Calculated properties

Calculations on SrCu2Ga (space group R-3m, rhombohedral) (+1% uniaxial strain along [0001]) with DFT (PBEsol) yield a density of states within about 0.2 eV of the Fermi level of 0.478 states/eV per atom, a mean Fermi velocity of 6.265 10⁵ m/s, an energy relative to the unstrained cell of 0.501 meV/atom and a uniaxial stress, positive in tension of 0.890 GPa.

With PET-OMat-S (machine-learned potential), we obtain for Fe4GeSi3 (space group R3, rhombohedral) a lowest optical phonon at the zone centre (negative if imaginary) of 171.4 cm⁻¹.

With DFT (r2SCAN), we obtain for Co3Sn2S2 (space group R-3m) (spins alternating (0001) planes) a net moment of 0.00 μB/atom. As measured, Co3Sn2S2 (shandite, R-3m) has a saturation moment per atom of 0.13 μB.

Calculations on Ca2H3PO6 (space group P-62m) with DFT (PBEsol) yield a mean electron mass of 0.50 m_e.

With rVV10, we obtain for PbSnO2 (space group Cmc21, orthorhombic) a mean electron mass of 0.28 m_e.

With hybrid DFT (HSE06), we obtain for LaBiFe2O6 (space group R3) a net moment of 1.00 μB/atom.

With DFT (r2SCAN), we obtain for SnSi11 (space group Cm) (at 2 GPa) a theoretical band gap of 0.21 eV.

Calculations on Sc (space group Fm-3m, cubic) with SCAN yield a density of states within about 0.2 eV of the Fermi level of 1.841 states/eV per atom and a mean Fermi velocity of 2.800 10⁵ m/s.

With PBE+U, we obtain for SrMn2Si2O8 (space group P1, triclinic) a volume of 13.8 Å³/atom.

Calculations on Hf3ZrO8 (space group I-42m) (+1% biaxial strain in the (001) plane) with DFT (PBE) yield a strain normal to the (001) plane of -0.390 %.

Calculations on Sr2HfSnO6 (space group C2/m, monoclinic) with DFT (PBE) yield a theoretical band gap of 4.20 eV.

Calculations on rock-salt InN (space group Fm-3m, cubic) with DFT (PBEsol) yield a density of states within about 0.2 eV of the Fermi level of 0.009 states/eV per atom, a shear modulus (Hill average) of 104.8 GPa, a Young's modulus (Hill average) of 263.1 GPa, an energy relative to the wurtzite structure of 163.5 meV/atom, a Poisson's ratio (Hill average) of 0.255 and a longitudinal speed of sound in a polycrystal of 6.122 km/s.

Calculations on InAuO (space group Cmme, orthorhombic) (at 6 GPa) with DFT (PBE) yield a density of states within about 0.2 eV of the Fermi level of 0.103 states/eV per atom.

With SevenNet-l3i5 (machine-learned potential), we obtain for NbVN2 (space group Pmm2) (+0.8% biaxial strain in the (001) plane) (remark: without LO-TO splitting) a top optical phonon of 610 cm-1.

With WC, we obtain for LaCu2 (space group P6/mmm, hexagonal) (at 3 GPa) a volume of 19.2 Å³/atom. When LaCu2 (P6/mmm) at ambient pressure is measured, the volume is 20.76 Å³/atom (diffraction).

With DFT (LDA), we obtain for MgCdZn2O4 (space group P3m1) (P3m1 order with 10% unlike pairs) a theoretical band gap of 0.30 eV.